{"compound": "YAgAs", "space_group": "P63/mmc", "method": "mBEEF", "remark": "doubtful: it relaxed to a cell whose proportions differ from the given one's by over 8%", "cell volume per atom [Å^3/atom]": 21.2}
{"compound": "Ba4Zn4SiGePb2", "space_group": "No. 44", "method": "HSE06", "DOS within ~0.4 eV of EF [states/eV per atom]": 0.269, "ΔH_mix relative to Ba2Zn2SiPb (P-6m2) and Ba2Zn2GePb (P-6m2) [meV per atom]": -0.159}
{"compound": "TiMnSn2O8", "space_group": "No. 71", "method": "PET-OMat-S (machine-learned potential)", "polycrystalline shear modulus in the Voigt-Reuss-Hill approximation [GPa]": 86.56, "Hill Young's modulus EH [GPa]": 223.3, "polycrystalline Poisson's ratio ν (Hill average)": 0.290, "polycrystalline longitudinal sound velocity [km/s]": 7.189, "polycrystalline transverse sound velocity [km/s]": 3.910, "elastic Debye temperature θD [K]": 576.3}
{"compound": "SrAg2P2", "space_group": "I4/mmm", "method": "GGA-PBEsol", "lowest zone-center optical phonon frequency (negative if imaginary) [cm⁻¹]": 42.81}
{"compound": "A15 V3Sn", "system": "(001) biaxial strain, ε = +1%", "method": "HSE06", "DOS within ~0.2 eV of EF [states/eV per atom]": 0.816, "energy difference ΔE with respect to the unstrained lattice [meV per atom]": 3.867, "direction-averaged in-plane stress σip (positive for tension) [GPa]": 2.912}
{"compound": "LaRuC2", "space_group": "No. 63", "method": "optB88-vdW", "remark": "doubtful: it includes the strain energy of another functional's geometry", "enthalpy of formation [eV/atom]": -0.24}
{"compound": "Li3Au", "space_group": "No. 225", "method": "r²SCAN", "cell volume per atom [Å^3/atom]": 15.3, "measured": "volume 15.64 Å³/atom (diffraction)"}
{"compound": "CuSi2P3", "space_group": "No. 44", "method": "PET-OMAD-S (machine-learned potential)", "polycrystalline shear modulus in the Voigt-Reuss-Hill approximation [GPa]": 49.83, "Hill Young's modulus EH [GPa]": 128.4, "polycrystalline Poisson's ratio ν (Hill average)": 0.289, "polycrystalline longitudinal sound velocity [km/s]": 7.103, "polycrystalline transverse sound velocity [km/s]": 3.869, "elastic Debye temperature θD [K]": 493.2}